First-principles data

## CoAgCu [P3m1]
MACE-MPA-0 (machine-learned potential) results
elastic constant C44: 34.90 GPa
polycrystalline Poisson's ratio ν (Hill average): 0.342
longitudinal acoustic velocity (polycrystalline average): 4.429 km/s
shear sound speed (polycrystalline): 2.173 km/s
Debye temperature from elastic wave velocities: 302.7 K

## HfZrN₂ [P4/mmm]
PET-OMAD-S (machine-learned potential) results
elastic constant C44: 106.2 GPa
polycrystalline Poisson's ratio ν (Hill average): 0.260
longitudinal acoustic velocity (polycrystalline average): 6.483 km/s
shear sound speed (polycrystalline): 3.691 km/s
Debye temperature from elastic wave velocities: 540.1 K

## Ba₂InNbO₆ [P4/mmm]
SevenNet-l3i5 (machine-learned potential) results
elastic constant C44: 66.29 GPa

## Zr₂NSe [P4/mmm]
SevenNet-0 (machine-learned potential) results
elastic constant C44: 28.84 GPa
polycrystalline Poisson's ratio ν (Hill average): 0.380
longitudinal acoustic velocity (polycrystalline average): 6.035 km/s
shear sound speed (polycrystalline): 2.651 km/s
Debye temperature from elastic wave velocities: 351.3 K

## Cd₂Hg₅S₇ [R3m]
Stillinger-Weber (force field) results
elastic constant C44: 25.62 GPa
polycrystalline Poisson's ratio ν (Hill average): 0.312
longitudinal acoustic velocity (polycrystalline average): 3.897 km/s
shear sound speed (polycrystalline): 2.038 km/s
Debye temperature from elastic wave velocities: 232.0 K

## Ti₂NbTa₂Si₅ [R3m]
PET-OMAD-S (machine-learned potential) results
elastic constant C44: 96.13 GPa

## CdZn₇S₆Te₂ [P3m1]
Stillinger-Weber (force field) results
elastic constant C44: 28.09 GPa

## ZnO
MACE-MPA-0 (machine-learned potential) results
elastic constant C44: 35.11 GPa
polycrystalline Poisson's ratio ν (Hill average): 0.361
longitudinal acoustic velocity (polycrystalline average): 5.826 km/s
shear sound speed (polycrystalline): 2.715 km/s
Debye temperature from elastic wave velocities: 393.1 K
experimental value: C44 = 42.5 GPa (hexagonal, single crystal, 293 K), Poisson's ratio = 0.34, longitudinal speed of sound = 6.4 km/s (zincite), transverse speed of sound = 2945 m/s, or 2.945 km/s (wurtzite), Debye temperature = 415.8 K (wurtzite, single crystal, 293 K, from elastic constants, ultrasonic pulse)

## Zn₃B₂Ge₃C₂ [P6̄m2]
PET-OMat-S (machine-learned potential) results
elastic constant C44: 29.59 GPa
polycrystalline Poisson's ratio ν (Hill average): 0.324
longitudinal acoustic velocity (polycrystalline average): 5.191 km/s
shear sound speed (polycrystalline): 2.647 km/s
Debye temperature from elastic wave velocities: 372.9 K

## Mo [Im-3m]
DFT (PBE) results
elastic constant C44: 102.1 GPa
polycrystalline Poisson's ratio ν (Hill average): 0.300
longitudinal acoustic velocity (polycrystalline average): 6.420 km/s
shear sound speed (polycrystalline): 3.431 km/s
Debye temperature from elastic wave velocities: 455.1 K
experimental value: C44 = 110 GPa (single crystal, 293 K, ultrasonic), Poisson's ratio = 0.3 (bcc, polycrystal, from sound speeds), longitudinal speed of sound = 6475 m/s (293 K), transverse speed of sound = 3.348 km/s (sample density 10.09 g/cm3), Debye temperature = 450 K (calorimetric, low-temperature limit)

## body-centered cubic Ba
DFT (PBEsol) results
elastic constant C44: 11.26 GPa
polycrystalline Poisson's ratio ν (Hill average): 0.219
longitudinal acoustic velocity (polycrystalline average): 2.135 km/s
shear sound speed (polycrystalline): 1.281 km/s
Debye temperature from elastic wave velocities: 108.7 K
experimental value: C44 = 9.5 GPa (300 K, inelastic neutron scattering), Poisson's ratio = 0.28 (A2, 298 K), longitudinal speed of sound = 2080 m/s (295 K), transverse speed of sound = 1160 m/s (295 K), Debye temperature = 110 K (low temperature)

## Ta2Nb3N5 [P-6m2]
PET-OMat-S (machine-learned potential) results
elastic constant C44: 196.7 GPa
polycrystalline Poisson's ratio ν (Hill average): 0.228
longitudinal acoustic velocity (polycrystalline average): 7.622 km/s
shear sound speed (polycrystalline): 4.522 km/s
Debye temperature from elastic wave velocities: 669.6 K

## Au [Fm-3m]
DFT (PBE) results
elastic constant C44: 27.47 GPa
polycrystalline Poisson's ratio ν (Hill average): 0.435
longitudinal acoustic velocity (polycrystalline average): 3.021 km/s
shear sound speed (polycrystalline): 1.022 km/s
Debye temperature from elastic wave velocities: 132.3 K
experimental value: C44 = 45.4 GPa (single crystal, 0 K), Poisson's ratio = 0.44 (fcc), longitudinal speed of sound = 3280 m/s, or 3.28 km/s, transverse speed of sound = 1200 m/s (293 K, hard-drawn), Debye temperature = 175 K (Bloch-Grüneisen fit to resistivity)

## WAs2 [P63/mmc]
MACE-MPA-0 (machine-learned potential) results
elastic constant C44: 12.42 GPa
polycrystalline Poisson's ratio ν (Hill average): 0.369
longitudinal acoustic velocity (polycrystalline average): 4.091 km/s
shear sound speed (polycrystalline): 1.864 km/s
Debye temperature from elastic wave velocities: 234.9 K

## rock-salt HfN [Fm3̄m]
rev-vdW-DF2 results
elastic constant C44: 116.9 GPa
polycrystalline Poisson's ratio ν (Hill average): 0.260
longitudinal acoustic velocity (polycrystalline average): 5.991 km/s
shear sound speed (polycrystalline): 3.413 km/s
Debye temperature from elastic wave velocities: 500.2 K
experimental value: C44 = 150 GPa (295 K, neutron scattering), Poisson's ratio = 0.25 (cubic), Debye temperature = 421 K (B1, calorimetric, computed per mole of metal atoms only, low-temperature specific heat)

## CdZn2S3 [P3m1]
Stillinger-Weber (force field) results
elastic constant C44: 28.17 GPa
polycrystalline Poisson's ratio ν (Hill average): 0.315
longitudinal acoustic velocity (polycrystalline average): 5.392 km/s
shear sound speed (polycrystalline): 2.801 km/s
Debye temperature from elastic wave velocities: 336.4 K

## Mg₅Zn₂O₇ [R3̄m]
rigid-ion Morse (force field) results
elastic constant C44: 100.7 GPa
polycrystalline Poisson's ratio ν (Hill average): 0.251
longitudinal acoustic velocity (polycrystalline average): 8.246 km/s
shear sound speed (polycrystalline): 4.755 km/s
Debye temperature from elastic wave velocities: 745.0 K

## MgCu2TiTe4 [I-4]
PET-MAD-S 1.6 (machine-learned potential) results
elastic constant C44: 15.46 GPa
polycrystalline Poisson's ratio ν (Hill average): 0.398
longitudinal acoustic velocity (polycrystalline average): 3.558 km/s
shear sound speed (polycrystalline): 1.466 km/s
Debye temperature from elastic wave velocities: 161.2 K

## LiBiO₂ [R3̄m]
PBE+D3(BJ) results
remark: doubtful: the cell is unstable against strain in DFT
elastic constant C44: 26.68 GPa

## Li₅HfNAs₂ [P4/mmm]
MACE-MPA-0 (machine-learned potential) results
elastic constant C44: 44.62 GPa

## Fe₂PdNi [P4/mmm]
MACE-MPA-0 (machine-learned potential) results
elastic constant C44: 101.4 GPa
polycrystalline Poisson's ratio ν (Hill average): 0.309

## Au3Zn [R-3m]
PET-OMat-S (machine-learned potential) results
elastic constant C44: 19.96 GPa
polycrystalline Poisson's ratio ν (Hill average): 0.455
longitudinal acoustic velocity (polycrystalline average): 2.897 km/s
shear sound speed (polycrystalline): 0.834 km/s
Debye temperature from elastic wave velocities: 109.5 K

## La₄CdOS₆ [P6₃mc]
PET-OMat-S (machine-learned potential) results
elastic constant C44: 24.62 GPa
polycrystalline Poisson's ratio ν (Hill average): 0.318
longitudinal acoustic velocity (polycrystalline average): 4.429 km/s
shear sound speed (polycrystalline): 2.289 km/s
Debye temperature from elastic wave velocities: 269.0 K

## GaAl₅N₆ [P31m]
SevenNet-l3i5 (machine-learned potential) results
elastic constant C44: 103.0 GPa
polycrystalline Poisson's ratio ν (Hill average): 0.257
estimated Vickers hardness (empirical correlation): 16.80 GPa
longitudinal acoustic velocity (polycrystalline average): 9.592 km/s
shear sound speed (polycrystalline): 5.485 km/s
Debye temperature from elastic wave velocities: 820.8 K

## hexagonal-diamond Ge [P6₃/mmc]
DFT (PBE) results
elastic constant C44: 35.87 GPa
polycrystalline Poisson's ratio ν (Hill average): 0.206
estimated Vickers hardness (empirical correlation): 6.590 GPa
longitudinal acoustic velocity (polycrystalline average): 4.847 km/s
shear sound speed (polycrystalline): 2.950 km/s
Debye temperature from elastic wave velocities: 336.1 K
experimental value: Ge (Fd-3m): Poisson's ratio = 0.279, microindentation hardness = 7.8 GPa, longitudinal speed of sound = 5.18 km/s (293 K), transverse speed of sound = 3.18 km/s (298 K, quasi-isotropic); Ge (diamond, Fd-3m): Debye temperature = 378 K (0 K)

## Ca₂LaCP [P4mm]
PET-OMAD-S (machine-learned potential) results
elastic constant C44: 20.82 GPa
polycrystalline Poisson's ratio ν (Hill average): 0.313
longitudinal acoustic velocity (polycrystalline average): 4.547 km/s
shear sound speed (polycrystalline): 2.372 km/s
Debye temperature from elastic wave velocities: 272.0 K

## MgSnAs₂ [P3m1]
PET-OMAD-S (machine-learned potential) results
elastic constant C44: 15.43 GPa
polycrystalline Poisson's ratio ν (Hill average): 0.335
longitudinal acoustic velocity (polycrystalline average): 3.891 km/s
shear sound speed (polycrystalline): 1.940 km/s
Debye temperature from elastic wave velocities: 214.3 K

## calcite-type VBO₃
MACE-MPA-0 (machine-learned potential) results
elastic constant C44: 62.60 GPa
polycrystalline Poisson's ratio ν (Hill average): 0.331
longitudinal acoustic velocity (polycrystalline average): 8.668 km/s
shear sound speed (polycrystalline): 4.359 km/s
Debye temperature from elastic wave velocities: 690.5 K

## Hf₂Si₂PBr [P4mm], on the lattice of Hf2Si2PCl
DFT (PBE) results
elastic constant C44: 92.75 GPa

## InGaSe₂ [R3m]
PET-OMat-S+D3(BJ) (machine-learned potential) results
elastic constant C44: 10.64 GPa

## rock-salt VN [Fm3̄m]
DFT (PBEsol) results
elastic constant C44: 130.4 GPa
polycrystalline Poisson's ratio ν (Hill average): 0.287
longitudinal acoustic velocity (polycrystalline average): 9.544 km/s
shear sound speed (polycrystalline): 5.215 km/s
Debye temperature from elastic wave velocities: 848.3 K
experimental value: Debye temperature = 420 K (B1, calorimetric, computed per mole of metal atoms, not per mole of all atoms, low-temperature specific heat); VN (Fm-3m): Poisson's ratio = 0.256 (film, VRH average of measured elastic constants); VN (cubic, Fm-3m): C44 = 132 GPa (epitaxial single-crystal film on MgO(001), 2.6 um thick, SAW velocity directional variation)

## Ag₂CuSn [P3m1]
MACE-MPA-0 (machine-learned potential) results
elastic constant C44: 19.60 GPa
polycrystalline Poisson's ratio ν (Hill average): 0.403
longitudinal acoustic velocity (polycrystalline average): 3.155 km/s
shear sound speed (polycrystalline): 1.273 km/s
Debye temperature from elastic wave velocities: 161.3 K